PBEsol run on IrCs2ClBr5 (100) surface (space group No. 107), 14.7 Å film finished: electronic DOS in a window of about ±0.2 eV centered on the Fermi energy = 0.814 states/eV per atom, spin polarisation in the vicinity of the Fermi level = -70.03 %, maximum local spin moment = 0.570 Bohr magnetons
PBEsol run on LaNi2Al5 (space group Immm), (010) surface, 7.0 Å film finished: electronic DOS in a window of about ±0.2 eV centered on the Fermi energy = 0.547 states/eV per atom
HSE12s run on manganese silicide (Mn5Si) (space group No. 189) finished: electronic DOS in a window of about ±0.2 eV centered on the Fermi energy = 0.527 states/eV per atom
r²SCAN+SOC run on Ag4Zn5Al (space group P4/mmm), (110) surface, 7.9 Å film finished: electronic DOS in a window of about ±0.2 eV centered on the Fermi energy = 0.312 states/eV per atom
r2SCAN run on strontium manganese antimonide (SrMnSb2) (space group No. 129) (remark: not the ground state) finished: electronic DOS in a window of about ±0.2 eV centered on the Fermi energy = 0.573 states/eV per atom, spin polarisation in the vicinity of the Fermi level = -13.03 %, maximum local spin moment = 3.872 Bohr magnetons [measured: SrMnSb2 (orthorhombic Pnma): ordered moment 4 μB (single crystal, for Mn, 80 K, single-crystal neutron diffraction)]
PBEsol run on PtNiAl2 intermetallic (space group No. 225), (110) surface, 4.2 Å film finished: electronic DOS in a window of about ±0.2 eV centered on the Fermi energy = 0.688 states/eV per atom
HSE06 run on CoCu2 intermetallic (space group No. 10), (001) surface, 12.3 Å film finished: electronic DOS in a window of about ±0.2 eV centered on the Fermi energy = 0.283 states/eV per atom, spin polarisation in the vicinity of the Fermi level = -26.17 %, maximum local spin moment = 2.190 Bohr magnetons
LDA run on yttrium manganese germanide (YMnGe), thin film exposing the (001) face, about 14 Å thick (on the ordered crystal's own axes) finished: electronic DOS in a window of about ±0.2 eV centered on the Fermi energy = 0.610 states/eV per atom, spin polarisation in the vicinity of the Fermi level = -47.02 %, maximum local spin moment = 2.320 Bohr magnetons
HSE06 run on La2Rh2Zn intermetallic (space group No. 15), (001) surface, 11.5 Å film finished: electronic DOS in a window of about ±0.2 eV centered on the Fermi energy = 0.486 states/eV per atom
LDA run on K2Pd2CoS4 (space group Fmmm), (110) surface, 7.9 Å film finished: electronic DOS in a window of about ±0.2 eV centered on the Fermi energy = 0.655 states/eV per atom, spin polarisation in the vicinity of the Fermi level = -83.96 %, maximum local spin moment = 1.430 Bohr magnetons
r2SCAN run on Nb3W4Mo4 (space group C2/m), (100) surface, 14.3 Å film finished: electronic DOS in a window of about ±0.2 eV centered on the Fermi energy = 0.556 states/eV per atom
HISS run on nickel bismuth telluride (Ni3Bi2Te2) (space group No. 12) finished: electronic DOS in a window of about ±0.2 eV centered on the Fermi energy = 0.439 states/eV per atom
HSE03+SOC run on ZnInGa intermetallic (space group No. 12) finished: electronic DOS in a window of about ±0.2 eV centered on the Fermi energy = 0.313 states/eV per atom
HSE12s run on CoPt3 (space group R-3m), (11-20) surface, 5.4 Å film finished: electronic DOS in a window of about ±0.2 eV centered on the Fermi energy = 0.350 states/eV per atom, spin polarisation in the vicinity of the Fermi level = -48.80 %, maximum local spin moment = 2.616 Bohr magnetons
LDA run on TiTaWAl (space group P4mm), (110) surface, 4.6 Å film finished: electronic DOS in a window of about ±0.2 eV centered on the Fermi energy = 1.257 states/eV per atom
HSE06 run on Au2Ni3Sn2 intermetallic (space group No. 166), (10-11) surface, 11.0 Å film finished: electronic DOS in a window of about ±0.2 eV centered on the Fermi energy = 0.402 states/eV per atom
PBEsol run on BaMnFeAs2 (space group I-4m2), (100) surface, 5.9 Å film finished: electronic DOS in a window of about ±0.2 eV centered on the Fermi energy = 0.765 states/eV per atom, spin polarisation in the vicinity of the Fermi level = -21.61 %, maximum local spin moment = 2.874 Bohr magnetons
r2SCAN run on Y3Ru2Zn intermetallic (space group No. 123), (110) surface, 4.8 Å film (remark: doubtful) finished: electronic DOS in a window of about ±0.2 eV centered on the Fermi energy = 0.992 states/eV per atom
HSE06 run on ScAuIn intermetallic (space group No. 187) finished: electronic DOS in a window of about ±0.2 eV centered on the Fermi energy = 0.572 states/eV per atom, mean Fermi speed = 5.316 10⁵ m/s
r2SCAN run on Mn2Fe2Co intermetallic (space group No. 166) finished: electronic DOS in a window of about ±0.2 eV centered on the Fermi energy = 1.413 states/eV per atom, polycrystalline shear modulus in the Voigt-Reuss-Hill approximation = 159.5 GPa, polycrystalline Young's modulus (Hill) = 407.6 GPa, c11 = 577.6 GPa, c12 = 198.0 GPa, c13 = 145.3 GPa
LDA run on MgLa2Ga2 intermetallic, thin film exposing the (100) face, about 8 Å thick (on the ordered crystal's own axes), with Sn for the outermost Ga finished: electronic DOS in a window of about ±0.2 eV centered on the Fermi energy = 0.896 states/eV per atom
r²SCAN+SOC run on SrIn5 intermetallic (space group No. 65) finished: electronic DOS in a window of about ±0.2 eV centered on the Fermi energy = 0.362 states/eV per atom
rev-vdW-DF2 run on 1T-CrTe2 (space group No. 164), freestanding sheet, 3 layers finished: electronic DOS in a window of about ±0.2 eV centered on the Fermi energy = 0.570 states/eV per atom, spin polarisation in the vicinity of the Fermi level = 55.86 %, maximum local spin moment = 2.695 Bohr magnetons
r²SCAN+SOC run on TiNb4Mo5 intermetallic (space group No. 123), (110) surface, 9.0 Å film finished: electronic DOS in a window of about ±0.2 eV centered on the Fermi energy = 0.940 states/eV per atom